DFT results

DFT (PBE) predicts that a (0001) slab of Ti (ca. 14 Å thick) has a mean density of states in a window of roughly ±0.2 eV centred on E_F of 1.522 states/eV per atom. HSE06@PBE gives AgReO4 (space group I41/a) a calculated VBM–CBM gap of 3.59 eV. DFT (PBEsol) gives a Ge-on-B substitution in AlBSb2 (space group P-4m2) (1-in-8 replacement) an energy of substitution of -0.75 eV. DFT-LDA predicts that Ga substituting for Al (14-fold site) in PtNi2Al3 (space group Cmmm) (16.7% Ga) has a mean density of states in a window of roughly ±0.4 eV centred on E_F of 0.376 states/eV per atom. DFT (PBE) predicts that a (11-20)-oriented PbSnSe2 surface (space group R-3m) (4.3-Å-thick slab) has an E_vac − E_CBM of 3.38 eV. HSE03 gives a (11-20)-oriented InBNP surface (space group P3m1) (6.8-Å-thick slab) an ionisation energy of 5.13 eV. MACE-MPA-0 (machine-learned potential) gives a Cl-on-Se substitution (site 1 of 2) in Zn3SSe2 (space group P3m1) (1-in-8 replacement) an energy of substitution of 0.18 eV. r2SCAN meta-GGA gives the (111) surface of diamond cubic Si (space group Fd-3m) (9.4 Å film, hydrogen-capped) an E_vac − E_CBM of 3.64 eV. DFT (PBE) gives a (100)-oriented Cs2S3 surface (space group Cmc21) (15.7-Å-thick slab) an ionisation energy of 4.18 eV. DFT (PBEsol) gives a (10-10)-oriented ordered Sc0.5Ga0.5N surface (space group R-3m) (4.5-Å-thick slab) an ionisation energy of 3.11 eV. HSE06 hybrid DFT predicts that the (11-20) surface of NaAgClBr (space group R3m) (4.1 Å film) has a calculated VBM–CBM gap of 4.38 eV. DFT-LDA predicts that the (010) surface of BiSb3S2Te4 (space group Cm) (6.3 Å film) has a closest atom–atom distance of 2.402 Å. PET-OMat-S+D3(BJ) (machine-learned potential) predicts that InS (space group C2/m) has an average volume per atom of 22.4 Å3/atom. Experimentally, InS (Pnnm) has a volume of 23.29 Å³/atom (diffraction). DFT (PBEsol) gives S substituting for P in LiFeP (space group P4/nmm) (1 in 8) a mean density of states in a window of roughly ±0.4 eV centred on E_F of 0.466 states/eV per atom. DFT (PBEsol) gives the (110) surface of Li2SiO3 (space group Cmc21) (14.0 Å film) a surface energy σ of 0.98 J/m^2. DFT-LDA predicts that the (010) surface of HfZrTiN3 (space group Imm2) (9.0 Å film) has an electron work function of 2.56 eV.